At the PBE level, Cu₂InO₄Sc (No. 162) shows a direction-averaged hole mass m_h (harmonic mean) of 2.543 m_e.

At the PBEsol level, Co3Pd (P-3m1) (+3% uniaxial strain along [0001]) shows an average lateral strain of -0.680 %.

At the PBE level, Hf3NbC4 (Pm-3m) (at 4 GPa) shows an a-axis lattice constant of 4.578 angstrom, a density of 11.71 g/cm³, a mean nearest-neighbour distance of 2.289 angstrom, a distance from niobium to the closest atom in its first coordination shell of 2.289 angstrom, a largest Nb–ligand distance in the first coordination shell of 2.289 angstrom and a ΔV/V_0 of -1.504 %.

According to LDA, HfN₂Nb (No. 187) (using the HfMoN₂ cell parameters) has a mean density of states in a window of roughly ±0.2 eV centred on E_F of 0.301 states/eV per atom and an average v_F of 4.970 10⁵ m/s.

According to MACE-MPA-0 (machine-learned potential), Sn2SiGeO8 (Pmmm) has a formation energy of -1.90 eV per atom.

At the PBE+D4 level, MgO₃Zn₂ (No. 164) (at p = 3 GPa) shows a mean atomic volume of 9.6 Å³ per atom.

At the rev-vdW-DF2 level, ordered GeS₀.₂₅Se₀.₅Te₀.₂₅ (No. 6) shows a mean atomic volume of 24.1 Å³ per atom.

According to rev-vdW-DF2, ordered W₀.₅Mo₀.₅Se₂ (No. 187) has a lowest zone-center optical phonon frequency (negative if imaginary) of 23.73 1/cm.

According to PBEsol, AsGa (No. 205) (using the InAs cell parameters) has a bulk modulus K of 20 GPa. In the lab, unstrained AsGa (zincblende, F-43m) shows a bulk modulus of 75.3 GPa.

At the PBE level, ordered Hf₀.₅Ti₀.₅Cl₄ (No. 3) (remark: doubtful) shows a direction-averaged hole mass m_h (harmonic mean) of 2.033 m_e.

According to HSE06@PBE, Ga2AlN3 (P63mc) (-1% biaxial strain in the (10-10) plane) has a theoretical smallest direct gap of 3.933 eV. Measurements on Ga2AlN3 (alloy, P63mc) find a band gap of 4.09 eV (film, photoluminescence peak).

According to r2SCAN+SOC, a freestanding sheet of S₂Ti (remark: without LO-TO splitting) has a highest Γ-point phonon frequency of 392 1/cm.